[DFT-r2SCAN] tetragonal TiNb3Al8 [P4/mmm, #123] (remark: the magnetic order is undecided): largest atomic magnetic moment = 0.38 Bohr magnetons, volume magnetization μ_0M = 0.01 T, absolute DOS spin polarization at E_F = 12 %, energy of the lowest non-ferromagnetic order relative to the ferromagnetic state = 0.0 meV per magnetic atom
[r2SCAN+rVV10] triclinic NaCr4Tc(CO)20(C2HNF2)3(CN)F2 [P1, #1] (remark: the magnetic order is undecided): largest atomic magnetic moment = 2.94 Bohr magnetons, volume magnetization μ_0M = 0.06 T, energy of the lowest non-ferromagnetic order relative to the ferromagnetic state = 0.0 meV per magnetic atom
[r2SCAN+rVV10] Ba6Sc2HfNbO12Br2 [P4mm] (remark: the magnetic order is undecided): largest atomic magnetic moment = 0.31 Bohr magnetons, volume magnetization μ_0M = 0.02 T, absolute DOS spin polarization at E_F = 79 %, energy of the lowest non-ferromagnetic order relative to the ferromagnetic state = 0.0 meV per magnetic atom
[DFT-r2SCAN] trigonal Co3NiCu8 [P-3m1, #164]: largest atomic magnetic moment = 1.98 Bohr magnetons, volume magnetization μ_0M = 0.00 T, absolute DOS spin polarization at E_F = 0.00 %, energy of the lowest non-ferromagnetic order relative to the ferromagnetic state = -16 meV per magnetic atom
[DFT-r2SCAN] rhombohedral UCo2Ni3 [R3m, #160]: largest atomic magnetic moment = 1.84 Bohr magnetons, volume magnetization μ_0M = 0.31 T, absolute DOS spin polarization at E_F = 69 %
[DFT-r2SCAN] tetragonal Ba4CaGe2Bi [I4/mcm, #140] (remark: the magnetic order is undecided): largest atomic magnetic moment = 0.05 Bohr magnetons, volume magnetization μ_0M = 0.04 T, absolute DOS spin polarization at E_F = 55 %
[r2SCAN+U+rVV10] rhombohedral Co2(SeO3)(TeO3) [R-3, #148]: largest atomic magnetic moment = 2.60 Bohr magnetons, volume magnetization μ_0M = 0.00 T, energy of the lowest non-ferromagnetic order relative to the ferromagnetic state = -5.5 meV per magnetic atom
[DFT-r2SCAN] tetragonal NaCo8Al6Bi2 [P4/mmm, #123]: largest atomic magnetic moment = 0.84 Bohr magnetons, volume magnetization μ_0M = 0.00 T, absolute DOS spin polarization at E_F = 0.00 %, energy of the lowest non-ferromagnetic order relative to the ferromagnetic state = -16.7 meV per magnetic atom
[DFT-r2SCAN] Fe3Co3Si2 [Pn-3m]: largest atomic magnetic moment = 2.94 Bohr magnetons, volume magnetization μ_0M = 1.48 T, absolute DOS spin polarization at E_F = 97 %, energy of the lowest non-ferromagnetic order relative to the ferromagnetic state = 148 meV per magnetic atom; vs experimental value: Fe1.5Co1.5Si (alloy, Fm-3m): saturation moment per atom = 1.405 μB (1.8 K, SQUID magnetometry)
[DFT-r2SCAN] cubic HfMnIr2 [Fm-3m, #225]: largest atomic magnetic moment = 4.09 Bohr magnetons, volume magnetization μ_0M = 0.92 T, absolute DOS spin polarization at E_F = 78 %, energy of the lowest non-ferromagnetic order relative to the ferromagnetic state = 76 meV per magnetic atom
[DFT-r2SCAN] cubic Na4InO [F-43m, #216]: largest atomic magnetic moment = 0.12 Bohr magnetons, volume magnetization μ_0M = 0.04 T, absolute DOS spin polarization at E_F = 85 %, energy of the lowest non-ferromagnetic order relative to the ferromagnetic state = 12 meV per magnetic atom
[DFT-r2SCAN] rhombohedral Ag3Cr4S8 [R3m, #160] (remark: the magnetic order is undecided): largest atomic magnetic moment = 2.70 Bohr magnetons, volume magnetization μ_0M = 0.45 T, absolute DOS spin polarization at E_F = 99 %, energy of the lowest non-ferromagnetic order relative to the ferromagnetic state = 1 meV per magnetic atom
[DFT-r2SCAN] monoclinic Y3PuGe3 [C2, #5]: largest atomic magnetic moment = 4.90 Bohr magnetons, volume magnetization μ_0M = 0.00 T, absolute DOS spin polarization at E_F = 0.00 %, energy of the lowest non-ferromagnetic order relative to the ferromagnetic state = -12.5 meV per magnetic atom
[r2SCAN+rVV10] rhombohedral RbCrTe2 [R-3m, #166] (remark: the magnetic order is undecided): largest atomic magnetic moment = 3.25 Bohr magnetons, volume magnetization μ_0M = 0.29 T, energy of the lowest non-ferromagnetic order relative to the ferromagnetic state = 0.0 meV per magnetic atom
[DFT-r2SCAN] orthorhombic NiPt2 [Pnma, #62]: largest atomic magnetic moment = 1.10 Bohr magnetons, volume magnetization μ_0M = 0.45 T, absolute DOS spin polarization at E_F = 37 %, energy of the lowest non-ferromagnetic order relative to the ferromagnetic state = 31 meV per magnetic atom
[DFT-r2SCAN] orthorhombic EuCo5P3 [Cmcm, #63] (remark: the magnetic order is undecided): largest atomic magnetic moment = 6.69 Bohr magnetons, volume magnetization μ_0M = 0.42 T, absolute DOS spin polarization at E_F = 16 %, energy of the lowest non-ferromagnetic order relative to the ferromagnetic state = -17 meV per magnetic atom